DFT results

Crystal & Space group & Method & Remark & Top optical phonon [cm-1] & experiment \\
\hline
ZnIn2Te4 & I-4 & HSE06 & without LO-TO splitting & 177 & highest zone-centre phonon = 171 cm⁻¹ (far-infrared reflectivity) \\
HgWO4 & C2/c & r2SCANh & without LO-TO splitting & 960 & highest zone-centre phonon = 924 cm⁻¹ (powder, Raman scattering at ambient pressure) \\
BiZrO4 & P-1 & r2SCANh & without LO-TO splitting & 735 & - \\
scheelite-type CaMoO4 & I41/a & HSE06 & without LO-TO splitting & 927 & highest zone-centre phonon = 877 cm⁻¹ (Raman spectroscopy) \\
InGeTe3 & R-3 & PBEsol & without LO-TO splitting & 274 & - \\
CaLaFeSnO6 & Pc & r2SCAN+U & without LO-TO splitting & 693 & - \\
Sr2Si5N8 & Pmn21 & r2SCAN & without LO-TO splitting & 1159 & - \\
Zn3Al2Te6 & C2 & HSEsol & without LO-TO splitting & 346 & - \\
ilmenite CdTiO3 & R-3 & r2SCANh & without LO-TO splitting & 708 & highest zone-centre phonon = 694 cm⁻¹ (powder, Raman spectroscopy) \\
Cs2LiGa3F12 & R-3m & r2SCAN0 & without LO-TO splitting & 621 & - \\
FeO & C2/c & r2SCAN+U & without LO-TO splitting & 522 & FeO (rock salt, Fm-3m): highest zone-centre phonon = 320 cm⁻¹ (inelastic neutron scattering) \\
Cd3ZnSe4 & P-43m & HSEsol & without LO-TO splitting & 199 & - \\
BaZnO2 & P3121 & r2SCAN0 & without LO-TO splitting & 656 & - \\
Sr4Nb2O9 & P63/m & r2SCANh & without LO-TO splitting & 819 & - \\
YInSe3 & Pnma & r2SCAN+rVV10 & without LO-TO splitting & 217 & - \\
Sr2Nb2O7 & C2/m & r2SCAN & without LO-TO splitting & 868 & Sr2Nb2O7 (Cmc21): highest zone-centre phonon = 864.9 cm⁻¹ (300 K, Raman scattering) \\
Cu2CdO4 & I41/a & r2SCANh & without LO-TO splitting & 710 & - \\
Sr3CrO6 & Cmc21 & r2SCAN & without LO-TO splitting & 923 & - \\
ZrWO4 & P2/c & r2SCAN+U & without LO-TO splitting & 777 & - \\
SrBi2Te4 & R-3m & r2SCAN+rVV10 & without LO-TO splitting & 149 & - \\
HfGeS3 & Pnma & r2SCAN+rVV10 & without LO-TO splitting & 345 & - \\
BaLu2O4 & Pnma & PBE0 & without LO-TO splitting & 585 & - \\
HgTeO4 & P2/c & HSEsol & without LO-TO splitting & 813 & - \\
dolomite-type SrSn(BO3)2 & R-3 & r2SCAN & without LO-TO splitting & 1241 & - \\
CdAlSbTe & R3m & HSEsol & without LO-TO splitting & 319 & - \\
LiSiBO4 & I-4 & HSE06 & without LO-TO splitting & 1014 & - \\
K2TeO3 & P-3 & HSE06 & without LO-TO splitting & 786 & - \\
MgCdSn2P4 & I-4 & HSEsol & without LO-TO splitting & 373 & - \\
orthorhombic Nd2TiO5 & - & r2SCANh & without LO-TO splitting & 861 & - \\
ferroelectric LiTaO3 & - & r2SCANh & without LO-TO splitting & 932 & - \\
Lu2Zr2O7 & C2/m & PBE0 & without LO-TO splitting & 859 & - \\
chalcopyrite MgGeAs2 & - & r2SCAN+rVV10 & without LO-TO splitting & 297 & - \\